Calculations on Ge3Si (P1) with PBEsol yield an a-axis lattice constant of 3.973 Å, a lattice parameter b of 7.944 Å and a lattice parameter c of 8.885 Å. With PBE, we obtain for In$_{\mathrm{Ge}}$ (4-fold site) in BaZrAl$_{4}$Ge$_{4}$ (P2/m) (dopant: In, 12.5%) an a-axis lattice constant of 7.049 Å, a lattice parameter b of 4.359 Å, a lattice parameter c of 7.380 Å, an avg. dopant–NN distance (4 neighbors) of 2.708 Å and a ΔV/V (per-atom volumes) of 2.346 %. Calculations on W3Mo2 (C2/m) with r2SCAN yield an a-axis lattice constant of 10.01 Å, a lattice parameter b of 3.165 Å, a lattice parameter c of 7.079 Å, a density ρ of 15.57 g/cc, an average nearest-neighbor distance of 2.739 Å and a lattice parameter β (conventional cell) of 135.0 °. With PBE, we obtain for Mg$_{\mathrm{Ag}}$ in BaAgAs (P6$_{3}$/mmc) (1 in every 8 substituted) an a-axis lattice constant of 4.654 Å, a lattice parameter c of 9.173 Å, an avg. dopant–NN distance (3 neighbors) of 2.652 Å and a ΔV/V (per-atom volumes) of 0.624 %. Calculations on Cu$_{\mathrm{Zn}}$ (site 2 of 3) in BeZn$_{3}$O$_{4}$ (Cm) (dopant: Cu, 16.7%) with PBE yield an a-axis lattice constant of 11.68 Å, a lattice parameter b of 3.093 Å, a lattice parameter c of 5.430 Å, an avg. dopant–NN distance (4 neighbors) of 1.987 Å and a ΔV/V (per-atom volumes) of -0.813 %. Calculations on SrCuSb (P6$_{3}$/mmc) with r2SCAN yield an a-axis lattice constant of 4.514 Å and a lattice parameter c of 8.899 Å. Experiment gives it a = 4.527, c = 8.752 Å (powder, X-ray diffraction). With PBEsol, we obtain for RbH$_{2}$CdOI$_{3}$ (Cc) an a-axis lattice constant of 10.88 Å, a lattice parameter b of 10.26 Å and a lattice parameter c of 8.556 Å. With PBEsol, we obtain for Na$_{2}$HF (P4/mmm) an a-axis lattice constant of 3.323 Å, a lattice parameter c of 4.686 Å, a density ρ of 2.118 g/cc, an average nearest-neighbor distance of 2.343 Å and a separation of the closest pair of atoms of 2.343 Å. With PBE, we obtain for Se$_{\mathrm{I}}$ in Rb$_{3}$CsCl$_{3}$I (Pm$\bar{3}$m) (1 in every 4 substituted) an a-axis lattice constant of 7.008 Å, an avg. dopant–NN distance (6 neighbors) of 3.434 Å and a ΔV/V (per-atom volumes) of -1.361 %. With r2SCAN, we obtain for As$_{\mathrm{S}}$ in a sheet of molybdenum disulfide (1 in every 24 substituted) an a-axis lattice constant of 3.195 Å, an out-of-plane distance between the outermost atoms of 3.307 Å, an avg. dopant–NN distance (3 neighbors) of 2.555 Å and a relative change in area per atom of 0.718 %. With PBEsol, we obtain for HfTa4C5 (C2/m) an a-axis lattice constant of 10.48 Å, a lattice parameter b of 3.158 Å, a lattice parameter c of 7.743 Å, a density ρ of 14.32 g/cc, an average nearest-neighbor distance of 2.220 Å and a lattice parameter β (conventional cell) of 119.5 °. With rev-vdW-DF2, we obtain for ZrPtS2Se2 (Pm) an a-axis lattice constant of 5.919 Å, a lattice parameter b of 3.681 Å, a lattice parameter c of 6.006 Å, a density ρ of 6.456 g/cc, an average nearest-neighbor distance of 2.483 Å and a lattice parameter β (conventional cell) of 92.14 °. With PBEsol, we obtain for fluorite protactinium dioxide an a-axis lattice constant of 5.392 Å, a density ρ of 11.14 g/cc, an average nearest-neighbor distance of 2.335 Å and an average distance between O and its 4 nearest neighbours of 2.335 Å. Experiment gives PaO2 (Fm-3m) a = 5.505 Å and a density of 10.472 g/cm³ (fcc). With PBE, we obtain for N substituting for As in In4Sb3As (P-43m) (1 in 4) an a-axis lattice constant of 6.448 Å, an avg. dopant–NN distance (4 neighbors) of 2.283 Å and a ΔV/V (per-atom volumes) of -3.629 %. Calculations on Pt$_{3}$NiSi$_{4}$ (Pmc2$_{1}$) with PBE yield an a-axis lattice constant of 3.557 Å, a lattice parameter b of 11.89 Å, a lattice parameter c of 5.526 Å, a density ρ of 10.75 g/cc, an average nearest-neighbor distance of 2.391 Å and an average distance between Ni and its 10 nearest neighbours of 2.600 Å. Calculations on Heusler LiAg2In (Fm-3m) with r2SCAN yield an a-axis lattice constant of 6.570 Å. Measurements on it find a = 6.57 Å (diffraction). Calculations on Zn substituting for Au in RbAu (Pm-3m) (1 in 16) with r2SCAN yield an a-axis lattice constant of 4.106 Å, an avg. dopant–NN distance (8 neighbors) of 3.682 Å and a ΔV/V (per-atom volumes) of 0.564 %. Calculations on ordered Ge$_{2.5}$Si$_{1.5}$C (Cm) with PBE yield an a-axis lattice constant of 12.05 Å, a lattice parameter b of 3.660 Å, a lattice parameter c of 9.123 Å, a density ρ of 4.465 g/cc, an average nearest-neighbor distance of 2.150 Å and a lattice parameter β (conventional cell) of 119.4 °. Calculations on CuAl2-type Ta$_{2}$Ni (I4/mcm) with PBE yield an a-axis lattice constant of 6.231 Å, a lattice parameter c of 4.868 Å, a density ρ of 14.78 g/cc, an average nearest-neighbor distance of 2.573 Å and a separation of the closest pair of atoms of 2.434 Å. As measured, Ta2Ni (I4/mcm) has a = 6.197, c = 4.86 Å (diffraction). Calculations on In$_{\mathrm{Ge}}$ in GeSi$_{2}$O$_{6}$ (C2) (1 in every 4 substituted) with LDA yield an a-axis lattice constant of 8.760 Å, a lattice parameter b of 4.818 Å, a lattice parameter c of 5.484 Å, an avg. dopant–NN distance (4 neighbors) of 1.997 Å and a ΔV/V (per-atom volumes) of 2.851 %. With PBEsol, we obtain for malayaite (CaSnSiO$_{5}$) an a-axis lattice constant of 6.695 Å, a lattice parameter b of 8.922 Å, a lattice parameter c of 7.174 Å, a density ρ of 4.509 g/cc, an average nearest-neighbor distance of 1.799 Å and a lattice parameter β (conventional cell) of 113.4 °. Measurements on CaSnSiO5 (C2/c) find a = 6.668 Å (X-ray diffraction, on the paper's own axes) and a density of 4.3 g/cm³ (malayaite). With r2SCAN, we obtain for Cl$_{\mathrm{Te}}$ in maslovite (PtBiTe) (1 in every 8 substituted) an a-axis lattice constant of 6.722 Å, an avg. dopant–NN distance (4 neighbors) of 2.863 Å and a ΔV/V (per-atom volumes) of -0.126 %. With PBEsol, we obtain for Pt$_{\mathrm{Ag}}$ in Zr$_{2}$AgCuSi$_{4}$ (P$\bar{4}$m2) (1 in every 4 substituted) an a-axis lattice constant of 3.719 Å, a lattice parameter c of 9.129 Å, an avg. dopant–NN distance (8 neighbors) of 2.545 Å and a ΔV/V (per-atom volumes) of -0.265 %. With PBE+D3(BJ), we obtain for P substituting for Te in Sb2Se2Te (R3m) (under +3% of biaxial strain in the (0001) plane, 1 in 7) an a-axis lattice constant of 4.230 Å, a lattice parameter c of 27.42 Å, an avg. dopant–NN distance (3 neighbors) of 2.650 Å and a ΔV/V (per-atom volumes) of -1.643 %.